Simulation summary

We ran GW (G0W0 from PBE) on AlBN₂ [P3m1] (at 10 GPa) and found that its theoretical band-gap energy is 5.36 eV.

When Al5In3P2Bi2Sb4 [Cm] is calculated with revPBE+D3(BJ), the theoretical band-gap energy is 0.00 eV.

When ordered PtGe₀.₅Si₀.₅ [P4/mmm] (on the lattice of Ru2GeSi) is calculated with LDA, the theoretical band-gap energy is 0.00 eV.

We ran PBE0 on Ba₃Ti₂SnO₉ [Amm2] and found that its theoretical band-gap energy is 4.58 eV.

When fluorite-type tin dioxide [Fm3̄m] is calculated with rSCAN, the theoretical band-gap energy is 0.95 eV. When SnO2 (tetragonal) is measured, the band gap is 3.6 eV (bulk value).

We ran HSE03 on Gd₂RuMnO₆ [Fm3̄m] and found that its theoretical band-gap energy is 0.00 eV.

When ordered In₀.₅Al₀.₅N [Pmc2₁] is calculated with HSE06@PBE, the theoretical band-gap energy is 2.31 eV. When In0.5Al0.5N (alloy, wurtzite, P63mc) is measured, the optical gap is 2.56 eV (film, sputtered on sapphire, degenerate n-type 10^20-10^21 cm-3, Burstein-Moss shifted).

When NaCuO [I4/mmm] is calculated with PBE, the theoretical band-gap energy is 1.33 eV.

We ran PBE+D3(BJ) on AlB₃N₄ [Imm2] (at 0.5 GPa) and found that its theoretical band-gap energy is 2.94 eV.

When RbAgI₂ [P3̄m1] (at 2 GPa) is calculated with HSE06, the theoretical band-gap energy is 3.51 eV.

We ran HSE06 on ordered IrCl₀.₅Br₂.₅ [Amm2] and found that its theoretical band-gap energy is 2.50 eV.

We ran PBEsol on a sheet of HfSnS4 (+1.5% uniaxial strain along a shortest lattice vector) and found that its theoretical band-gap energy is 0.37 eV.

When a free-standing 2D crystal of HfZrSn₂Te₈ is calculated with LDA, the theoretical band-gap energy is 0.00 eV.

We ran PBE on ZrVC₂ [R3̄m] (-3.6% uniaxial strain along [11-20], other dimensions held) and found that its theoretical band-gap energy is 0.00 eV.

When MnFePtNi₅ [Immm] (+2% uniaxial strain along [001], other dimensions held) is calculated with PBEsol, the theoretical band-gap energy is 0.00 eV.

We ran HSE06@PBE on ordered In₀.₂₅Ga₀.₇₅N [Cm] and found that its theoretical band-gap energy is 2.17 eV. In experiments on In0.25Ga0.75N (alloy, wurtzite, P63mc), the band gap is 2.71 eV (film, spectroscopic ellipsometry).